DFT results

- TiCuAl6 [P4/mmm]: HISS mean atomic volume 15.2 Å³/atom
- PdLiIn2 [Fm-3m, #225]: DFT-LDA mean atomic volume 16.6 Å³/atom
- BaTaN3 [Cmcm, #63]: BEEF-vdW mean atomic volume 18.3 Å³/atom
- SrZnAgSn2 [I-4m2, #119]: PET-OMat-S (machine-learned potential) mean atomic volume 25.8 Å³/atom
- Ti2W3 [R-3m, #166], +3% equibiaxial strain in (0001): DFT-LDA mean atomic volume 15.7 Å³/atom
- BaCuSn2 [R-3m, #166]: HSE06 hybrid DFT mean atomic volume 28.3 Å³/atom
- GeBi4Te7 [P-3m1, #164], -3% equibiaxial strain in (0001): GFN1-xTB (tight binding) mean atomic volume 28.3 Å³/atom
- ordered Rb0.5K0.5CaP [P4mm, #99]: rSCAN mean atomic volume 32.2 Å³/atom
- La2SeSHF [P-6m2], 2 + 2 superlattice: DFT (PBEsol) mean atomic volume 18.9 Å³/atom
- ordered TaVGe0.5Si0.5 [P4mm, #99]: HSE06 hybrid DFT mean atomic volume 14.7 Å³/atom
- ZnO [R3m]: DFT (PBEsol) mean atomic volume 11.8 Å³/atom; vs lab value: ZnO (P63mc): volume = 11.90 Å³/atom (298 K, diffraction)
- CaCd2Zn2Te5 [R3m, #160]: PET-MAD-S 1.6 (machine-learned potential) mean atomic volume 34.0 Å³/atom
- TiRuTe [F-43m, #216]: DFT-LDA mean atomic volume 18.2 Å³/atom
- lead diselenide [I4/mcm, #140]: DFT (PBEsol) mean atomic volume 26.2 Å³/atom
- calcium ferrite-type strontium indium oxide, -1% equibiaxial strain in (010): PET-MAD-S 1.6+D3(BJ) (machine-learned potential) mean atomic volume 13.0 Å³/atom; vs lab value: unstrained SrIn2O4 (Pnma): volume = 13.10 Å³/atom (diffraction)
- La3BiO6 [R-3]: r2SCAN+D3(BJ)-ATM mean atomic volume 18.0 Å³/atom